Q: What does mBEEF give for C15b MgYNi4?
A: The formation enthalpy is -0.4 eV per atom.

Task: estimate the DFT (r2SCAN) result for WSi3C4 (Amm2) (ε_biax = -1.5% in the (001) plane).
Answer: longest Si bond length in the first coordination shell 1.955 angstrom and (001) out-of-plane strain 1.305 %

Q: What does DFT (PBEsol) give for Sc2InYN4 (Cm)?
A: The bulk modulus B is 187 GPa.

Task: estimate the MS0 result for Na2ScSbTe4 (P2/m).
Answer: effective mass of electrons 0.19 m0

Task: estimate the DFT (PBEsol) result for NaGeP (P3m1).
Answer: effective mass of electrons 0.25 m0

Task: estimate the r²SCAN+D3(BJ) result for GePTe3 (R-3) (ε_biax = -1.5% in the (0001) plane) (remark: doubtful: it relaxed to a cell whose proportions differ from the given one's by over 8%).
Answer: total energy per atom referenced to zero strain 2.812 meV atom⁻¹ and average in-plane normal stress (+ tensile, − compressive) -0.941 GPa

Task: estimate the MN15 result for AlB2N3 (Imm2) (at 4 GPa).
Answer: calculated bandgap energy 6.1 eV

Task: estimate the DFT (r2SCAN) result for CsCl-type CsI (Pm-3m) (remark: without LO-TO splitting).
Answer: highest optical phonon frequency at Γ 58 1/cm
Experiment gives it a highest zone-centre phonon of 63.7 cm⁻¹ (give or take 1.7).

Q: What does DFT (PBEsol) give for Sc2ZnTiO6 (R-3) (remark: without LO-TO splitting)?
A: The highest optical phonon frequency at Γ is 699 1/cm.

Q: What does DFT (r2SCAN) give for SrCu2In5 (C2/m)?
A: The lowest zone-center optical phonon frequency (negative if imaginary) is 40.08 1/cm.

Q: What does MS2 give for Pd6InSn (Fm-3m)?
A: The near-Fermi-level density of states (DOS, window half-width ≈ 0.2 eV) is 0.614 states/eV per atom.

Q: What does DFT (PBEsol) give for Pt4Pd6LiZn (I4/mmm)?
A: The near-Fermi-level density of states (DOS, window half-width ≈ 0.4 eV) is 1.123 states/eV per atom, the Voigt–Reuss–Hill shear modulus is 63.93 GPa, the aggregate Young's modulus Y (VRH) is 173.0 GPa, the elastic stiffness constant C11 is 254.3 GPa, the elastic stiffness constant C12 is 180.7 GPa and the elastic stiffness constant C13 is 171.3 GPa.